First-principles data

We ran PET-OMAD-S (machine-learned potential) on Cd5ZnTe6 [P3m1] (+0.75% biaxial strain in the (11-20) plane) and found that its volume is 33.5 Å³ per atom.
When PtCoSi [Pm] is calculated with MACE-MPA-0 (machine-learned potential), the lowest optical phonon at the zone centre (negative if imaginary) is 55.03 cm⁻¹.
When ScGe2TaO6 [Pmm2] is calculated with DFT-PBEsol, the density is 5.857 g/cm³, the mean distance to the nearest neighbour is 1.931 Å, the lattice constant a is 3.925 Å, the lattice constant b is 5.699 Å, the lattice constant c is 5.920 Å and the mean distance from the Ge site to its first shell of neighbours is 2.251 Å.
When Al4Se3S [P3m1] is calculated with hybrid DFT (HSE06), the calculated smallest direct gap is 3.143 eV.
When CdZn3Cr4O12 [Im-3] is calculated with DFT (r2SCAN), the magnetic moment is 0.40 μB per atom.
We ran Stillinger-Weber (force field) on ordered Cd0.5Hg0.5Se [P3m1] and found that its volume is 27.9 Å³ per atom.
We ran DFT-PBEsol on SnSi2O6 [C2/c] (-1% biaxial strain in the (100) plane) and found that its calculated band gap is 3.25 eV.
We ran hybrid DFT (HSE06) on ScGe2SbTe5 [P3m1] (+1.6% uniaxial strain along [1-100], other dimensions held) and found that its calculated smallest direct gap is 0.651 eV.
When WMo2N3 [Cmc21] (at 2.5 GPa) is calculated with DFT-PBEsol, the density of states within about 0.4 eV of the Fermi level is 0.449 states/eV per atom.
We ran GW (G0W0@PBE) on hawleyite (CdS) (-1.5% biaxial strain in the (110) plane, other dimensions held) and found that its calculated band gap is 1.99 eV. When unstrained CdS (sphalerite, F-43m) is measured, the band gap is 2.4 eV.
We ran PET-OMAD-S (machine-learned potential) on rock-salt CsCl [Fm-3m] (+2% uniaxial strain along [110]) and found that its energy relative to the unstrained cell is 0.579 meV/atom and its uniaxial stress, positive in tension is 0.235 GPa.
We ran PET-OMat-S (machine-learned potential) on alpha-NaOH [Cmcm] (+3% biaxial strain in the (001) plane) and found that its volume is 11.9 Å³ per atom. Experimentally, unstrained NaOH (P21/m) has a volume of 10.98 Å³/atom (diffraction).
We ran PET-OMAD-S (machine-learned potential) on ordered Mg0.75Zn0.25O [P4/mmm] and found that its elastic constant C44 is 134.7 GPa, its Poisson's ratio (Hill average) is 0.230, its longitudinal speed of sound in a polycrystal is 8.528 km/s, its transverse speed of sound in a polycrystal is 5.051 km/s and its elastic Debye temperature is 787.2 K.
When α-GaPO4 [P3121] is calculated with DFT (LDA), the lattice constant a is 4.831 Å, the lattice constant c is 10.96 Å, the density is 3.702 g/cm³, the mean distance to the nearest neighbour is 1.580 Å, the shortest distance from O to its first shell of neighbours is 1.535 Å and the longest distance from O to its first shell of neighbours is 1.536 Å. Experiment gives it a = 4.901, c = 11.048 Å (α-quartz homeotype, single crystal, 298 K) and a density of 3.567 g/cm³ (trigonal).
When Co3V2Si4 [P-3m1] is calculated with DFT-PBE (remark: doubtful: it includes the strain energy of another functional's geometry), the formation energy is -0.29 eV per atom.
We ran DFT-PBE on GaAlPSb [Pm] and found that its density is 4.123 g/cm³, its mean distance to the nearest neighbour is 2.467 Å, its lattice constant a is 6.797 Å, its lattice constant b is 4.126 Å, its lattice constant c is 7.164 Å and its β of the conventional cell is 90.02 °.
When CuIn2 [P-3m1] is calculated with DFT (r2SCAN), the density of states within about 0.2 eV of the Fermi level is 0.324 states/eV per atom and the mean Fermi velocity is 11.48 10⁵ m/s.
We ran BLYP on Bi7Sb [R3m] (+2% uniaxial strain along [0001]) (remark: doubtful: it relaxed to a cell whose proportions differ from the given one's by over 8%) and found that its energy relative to the unstrained cell is 0.439 meV/atom and its uniaxial stress, positive in tension is 0.154 GPa.
We ran DFT (LDA) on wurtzite AlAs [P63mc] and found that its bulk modulus is 74 GPa. In the lab, AlAs (F-43m) shows a bulk modulus of 74 GPa (X-ray diffraction in a diamond anvil cell).
When an isolated sheet of Hf2ZrS2Se4 (-2% biaxial strain in its plane) is calculated with DFT-PBE, the electron affinity is 5.14 eV.
When Rh2O3 [R-3c] (+2% biaxial strain in the (0001) plane) is calculated with PET-OMat-S (machine-learned potential), the lowest optical phonon at the zone centre (negative if imaginary) is 183.4 cm⁻¹.
When SiO2 [P6222] is calculated with DFT (LDA), the energy relative to the Cmcm structure is -10.77 meV/atom.
When ordered GaP0.5As0.5 [Pmn21] is calculated with SCAN, the volume is 21.4 Å³ per atom.
When cubic perovskite BaTiO3 (+3.6% shear strain between [001] and [110]) is calculated with GW (G0W0@PBE), the calculated smallest direct gap is 2.982 eV. As measured, unstrained BaTiO3 (Pm-3m) has a band gap of 3.41 eV (thermal gap from high-temperature equilibrium conductivity (above 600 C), conductivity minimum vs PO2).